Computed values

ordered In$_{0.6}$Ga$_{0.2}$Al$_{0.2}$Sb in R3m, shear strain of +1.5% between the [0001] and [1$\bar{1}$00] directions
functional: r²SCAN
remark: without LO-TO splitting
highest zone-center phonon frequency: 314 cm⁻¹

ordered Sn$_{0.5}$Ge$_{0.5}$S$_2$ in I$\bar{4}$
functional: r²SCAN
remark: without LO-TO splitting
highest zone-center phonon frequency: 392 cm⁻¹

ZnAg$_2$SnTe$_4$ in I$\bar{4}$2m
functional: MACE-MPA-0 (machine-learned potential)
remark: without LO-TO splitting
highest zone-center phonon frequency: 163 cm⁻¹

SbGaTe$_3$ in P2$_1$/m
functional: HSE06+D3(BJ)
remark: without LO-TO splitting
highest zone-center phonon frequency: 229 cm⁻¹

WNbC2 in Pmm2
functional: GGA-PBEsol
remark: without LO-TO splitting
highest zone-center phonon frequency: 647 cm⁻¹

Nb$_2$CuSn in P4/mmm
functional: r²SCAN
remark: without LO-TO splitting
highest zone-center phonon frequency: 254 cm⁻¹

Ta2Cu in I4/mmm
functional: PET-OMat-S (machine-learned potential)
remark: without LO-TO splitting
highest zone-center phonon frequency: 189 cm⁻¹

CaHe2TiF6 in Fm-3m
functional: LDA
remark: without LO-TO splitting
highest zone-center phonon frequency: 670 cm⁻¹

TaTiC2 in Pmmn
functional: r²SCAN
remark: without LO-TO splitting
highest zone-center phonon frequency: 661 cm⁻¹

Rb$_4$AgH$_5$ in R$\bar{3}$m
functional: PET-MAD-S 1.6+D3(BJ) (machine-learned potential)
remark: without LO-TO splitting
highest zone-center phonon frequency: 889 cm⁻¹

Nb$_3$V$_2$Cr in Cmmm, (001) biaxial strain, ε = +1.2%
functional: r²SCAN
remark: without LO-TO splitting
highest zone-center phonon frequency: 263 cm⁻¹

V2Si in I4/mcm, on the lattice of Mo2Si
functional: SevenNet-l3i5 (machine-learned potential)
remark: without LO-TO splitting
highest zone-center phonon frequency: 407 cm⁻¹

Ta5V in Cmmm, +0.75% biaxial strain in the (010) plane
functional: HSE
remark: without LO-TO splitting
highest zone-center phonon frequency: 231 cm⁻¹

ordered Hf$_{0.5}$Ti$_{0.5}$O$_2$ in I4$_1$md, +1.2% [001] uniaxial strain
functional: r²SCAN
remark: without LO-TO splitting
highest zone-center phonon frequency: 812 cm⁻¹

Sr$_2$Mg$_2$HfScAu$_4$ in C222
functional: PET-OMat-S (machine-learned potential)
remark: without LO-TO splitting
highest zone-center phonon frequency: 262 cm⁻¹

LaAgCdAs2 in P3m1
functional: PET-OMAD-S (machine-learned potential)
remark: without LO-TO splitting
highest zone-center phonon frequency: 178 cm⁻¹

3R beta-CuCNS, +2% [11$\bar{2}$0] uniaxial strain
functional: GGA-PBEsol
remark: without LO-TO splitting
highest zone-center phonon frequency: 2161 cm⁻¹
observed: unstrained CuCNS (3-layer polytype, R3m): highest zone-centre phonon 2173 cm⁻¹ (powder, Raman)

ordered RbMg$_{0.5}$Cd$_{0.5}$F$_3$ in Fm$\bar{3}$m
functional: r²SCAN
remark: without LO-TO splitting
highest zone-center phonon frequency: 496 cm⁻¹

YGa$_3$N$_4$ in Pmm2
functional: GFN1-xTB (tight binding)
remark: without LO-TO splitting
highest zone-center phonon frequency: 604 cm⁻¹

Pb2MgS3 in P-3m1
functional: PET-OMat-S (machine-learned potential)
remark: without LO-TO splitting
highest zone-center phonon frequency: 263 cm⁻¹

TiV$_2$MoO$_6$ in R3
functional: r²SCAN
remark: doubtful; without LO-TO splitting
highest zone-center phonon frequency: 619 cm⁻¹

NbRuPdCu in Pmmm
functional: HSE
remark: without LO-TO splitting
highest zone-center phonon frequency: 239 cm⁻¹

Ba$_2$TiOS$_3$ in Immm
functional: r²SCAN
remark: doubtful: two programs disagree under PBEsol; without LO-TO splitting
highest zone-center phonon frequency: 352 cm⁻¹

La2PdIrIn4 in Amm2
functional: PET-OMAD-S (machine-learned potential)
remark: without LO-TO splitting
highest zone-center phonon frequency: 158 cm⁻¹